Computed values

PET-MAD-S 1.6 (machine-learned potential) gives LiAgF2 in P6_3/mmc, hexagonal a mean atomic volume of 11 Å^3/atom.

PBEsol predicts that CoAu in P4/mmm, tetragonal has a mean atomic volume of 14 Å^3/atom.

PET-OMat-S (machine-learned potential) predicts that TiTaGe2Si2 in C2, monoclinic has a mean atomic volume of 15 Å^3/atom.

SevenNet-l3i5 (machine-learned potential) gives ScZnAlO4 in Cm, monoclinic a mean atomic volume of 12 Å^3/atom.

SevenNet-l3i5 (machine-learned potential) gives SnGeSi6O16 in Immm, orthorhombic a mean atomic volume of 9 Å^3/atom.

PBE+U predicts that MgZnRh4O8 in F-43m, cubic has a mean atomic volume of 11 Å^3/atom.

SevenNet-l3i5 (machine-learned potential) predicts that Hf3VO8 in C2/m, monoclinic has a mean atomic volume of 12 Å^3/atom.

SevenNet-0+D3(BJ) (machine-learned potential) predicts that rhombohedral diindium trioxide has a mean atomic volume of 13 Å^3/atom. Experiment gives it a volume of 12.61 Å³/atom (diffraction).